Calculated properties

thallium strontium neptunium sulfide (Tl2SrNpS4) (space group P2/m)
functional: r²SCAN+rVV10
magnetic moment per atom: 0.00 μB per atom

V4Mo2O13 (space group P1)
functional: r²SCAN+U
magnetic moment per atom: 0.32 μB per atom

potassium gadolinium neptunium oxide (K4GdNp3O12) (space group Im-3m)
functional: DFT-r2SCAN
magnetic moment per atom: 0.00 μB per atom

TaFe2Ni (space group P4/mmm)
functional: DFT-r2SCAN
magnetic moment per atom: 0.72 μB per atom

magnesium vanadium fluoride (Mg2VF6) (space group P42/mnm)
functional: r²SCAN+U
magnetic moment per atom: 0.33 μB per atom

Ca6Bi2PS (space group P21/c)
functional: r²SCAN+rVV10
magnetic moment per atom: 0.10 μB per atom

BiUTe (space group P4/nmm)
functional: r²SCAN+rVV10
magnetic moment per atom: 0.97 μB per atom
experimental value: saturation moment per atom 0.7333 μB (single crystal, along c, 2 K, VSM magnetisation against field)

strontium silver zinc fluoride (SrAgZnF6) (space group C2/c)
functional: DFT-r2SCAN
magnetic moment per atom: 0.00 μB per atom

herbertsmithite (Cu3Zn(OH)6Cl2)
functional: DFT-r2SCAN
magnetic moment per atom: 0.00 μB per atom

ytterbium oxysulfide (space group P-3m1)
functional: DFT-r2SCAN
magnetic moment per atom: 0.00 μB per atom

MoMn8Ru3 (space group P3m1)
functional: DFT-r2SCAN
magnetic moment per atom: 0.00 μB per atom

cobalt tin oxide (CoSn2O5) (space group Cmcm)
functional: r²SCAN+U
magnetic moment per atom: 0.00 μB per atom

Ni-Ir compound Ni3Ir (space group Pmmn)
functional: DFT-r2SCAN
magnetic moment per atom: 0.85 μB per atom

L21 Co2NbGa
functional: DFT-r2SCAN
magnetic moment per atom: 0.50 μB per atom
experimental value: saturation moment per atom 0.4475 μB (10 K, magnetization)

Mn-Co compound MnCo (space group Cm)
functional: DFT-r2SCAN
magnetic moment per atom: 0.00 μB per atom

Sc-Ag-Al compound Sc8Ag2Al (space group C2/m)
functional: DFT-r2SCAN
magnetic moment per atom: 0.00 μB per atom

gadolinium gold aluminum silicide (Gd2Au5Al10Si2) (space group I4/mmm)
functional: DFT-r2SCAN
magnetic moment per atom: 0.00 μB per atom

ThCo2SiC (space group Cmcm)
functional: DFT-r2SCAN
magnetic moment per atom: 0.00 μB per atom

Mn-Ni-Zn compound MnNi14Zn (space group Amm2)
functional: DFT-r2SCAN
magnetic moment per atom: 0.81 μB per atom

francium platinum oxide (Fr2PtO2) (space group I4/mmm)
functional: r²SCAN+rVV10
magnetic moment per atom: 0.00 μB per atom

lithium calcium lutetium fluoride (Li2CaLuF8) (space group I-4)
functional: DFT-r2SCAN
magnetic moment per atom: 0.08 μB per atom

La-Nb-Ni compound LaNb2Ni9 (space group R-3m)
functional: DFT-r2SCAN
magnetic moment per atom: 0.00 μB per atom

Fe-Rh-Pd-Pt compound FeRhPd2Pt2 (space group Pmc21)
functional: DFT-r2SCAN
magnetic moment per atom: 0.82 μB per atom

silver niobium oxide (AgNb14O36) (space group Immm)
functional: DFT-r2SCAN
magnetic moment per atom: 0.02 μB per atom